DFT results

According to PBE0, Cs2NaYCl6 in Fm-3m has a total magnetic moment per atom of 0.00 μB per atom.
According to r2SCAN, VRe2Al in Fm-3m has a volume per atom of 13.9 Å^3/atom.
According to r²SCAN+U, Pb2VTcO6 in C2/m has a total magnetic moment per atom of 0.00 μB per atom.
At the the Hubbard-I limit (on PBEsol, with multiplets scaled to measurement) level, GdRh2GeSi in I4mm shows a f-ion valence in the Hubbard-I approximation of 3 and a Hubbard-I excitation energy for fⁿ → fⁿ⁺¹ + valence-band hole of 4.7 eV.
According to r²SCAN+rVV10, BaAg2Hg2S4 in P4/nbm has a formation energy per atom of -0.68 eV per atom.
At the r²SCAN+rVV10 level, Pb(OH)2 in Fdd2 shows a volumetric mass density of 6.39 g/cm3 and a cohesive energy of the solid of 3.81 eV per atom. In experiments on Pb(OH)2 (phase not stated), the density is 5.69 g/cm³.
According to r²SCANh, Y2H4Te in P-3m1 has a computed energy gap of 0.68 eV.
According to HSE06, TeOBr2Cl2 in P1 has a computed E_g^dir of 2.97 eV.